According to r2SCAN, LiNbO3-type SnZnO3 has an atomic volume of 11.2 Å3/atom.
At the r2SCAN level, eta-Fe3Nb3N shows a maximum local magnetic moment of 2.74 μB, a spontaneous magnetization of 0.87 T, an absolute value of the spin polarization at EF of 89 % and a lowest energy among non-FM spin configurations, referenced to FM of 87 meV per magnetic atom.
At the r2SCAN level, an isolated S impurity in Zr7N8 (P-1) shows an E_sol(S_N) of 0.01 eV, a heat of solution of sulfur on the nitrogen sublattice at the solubility limit of 2.12 eV and a relaxation volume of S on the N site of 9.1 Å3.
According to r2SCAN, the (1 1 0) surface plane of Ir3Co (I4/mmm) has an E_vac − EF of 4.83 eV.
At the r2SCAN level, Th2Cu2Au (P4/mbm) shows a formation energy from the elements of -0.33 eV/atom.
At the r2SCAN+rVV10 level, the (3 1 0) surface plane of AlGa2Ti2 (P4/m) shows an E_vac − EF of 4.21 eV.
According to r2SCAN, the (2 0 1) surface plane of BaAs2P (C2/m) has an E_vac − EF of 3.92 eV.
According to r2SCAN, IrY3 (Pnma) has a formation energy from the elements of -0.60 eV/atom.
At the HSEsol level, Ga16ZnMg7Te16Se16 (C2) shows a computed band gap of 2.26 eV.
At the a calculation of effective masses (r2SCAN on HSE06's structure, without spin-orbit coupling) level, Zn5SeS4 (I-4) shows a conduction-band density of states effective mass of 0.18 m_0, a hole density-of-states effective mass of 2.08 m_0, an average effective mass of holes of 0.78 m_0, a smallest vertical gap to the next band up among states near the conduction band edge of 2.87 eV, a lightest principal electron mass of 0.19 m_0 and a maximum directional electron effective mass of 0.19 m_0.
According to HSEsol, Ba15Zr4Ti12SnO48 (Cm) has a bandgap calculated with spin–orbit coupling (SOC) of 3.12 eV, a ρ of 6.22 g/cm^3 and an energy relative to competing phases of 18 meV per atom.
At the r2SCAN+rVV10 level, Co5TiSc4 (P4/mmm) shows a computed band gap of 0.00 eV.
At the r2SCAN level, Ag2BaGe2 (I4/mmm) shows a bulk modulus of 64 GPa.
At the r2SCAN, against HSE06's band edges level, an interstitial Ag atom (Ag_i) in BeZnSi2N4 (I-4) shows a deepest defect level measured from the nearest band edge of 1.79 eV.
At the r2SCAN+D4 level, YSbSe3 (Pnma) shows a net magnetization of 0.00 μ_B/atom.
When Cu2O (cuprite, Pn-3m) is measured, the band gap is 2.2 eV. At the r2SCAN level, Cu2O (Fm-3m) (non-spin-polarized) shows a computed band gap of 0.00 eV.
At the r2SCAN+rVV10 level, KClF4 (I4/mcm) shows a formation energy from the elements of -1.60 eV/atom.
At the a learned potential, harmonic, on a structure that the potential relaxed and DFT didn't level, TiC2O6 (P21/c) shows a lowest Γ-point optical phonon frequency from a machine-learned potential (negative if imaginary) of 17 cm-1, a ML-potential frequency of the top Gamma-point phonon excluding the LO shift of 1635 cm-1, a MLIP-predicted frequency of the softest cell-doubling mode (negative for an unstable mode) of 48 cm-1, a wavenumber of the largest imaginary mode from a machine-learned force field (written as negative, 0 if absent) of 0 cm-1, a phonon ω_max (MLIP) of 1722 cm-1 and a ⟨ωph⟩ (ML potential) of 609 cm-1.
Experimentally, IrY (Pm-3m) has a volume of 19.65 Å³/atom (diffraction). According to r2SCAN, CsCl-type IrY has an atomic volume of 19.9 Å3/atom.
According to r2SCAN+U, Ti8Ga7BiF48 (P-1) has a formation energy from the elements of -3.27 eV/atom.
According to r2SCAN0, LiCa24Mg7O32 (Fmmm) has an atomic volume of 12.6 Å3/atom.
At the r2SCAN level, GaCo4Ti3 (R-3m) (remark: 65% if the elements aren't told apart) shows a Wulff area fraction of the main facet family of 34.1 %.
At the r2SCAN level, FeTbSi (P4/nmm) shows a formation energy from the elements of -0.55 eV/atom.
At the r2SCAN level, In3CuSe5 (P1) shows a formation energy from the elements of -0.63 eV/atom.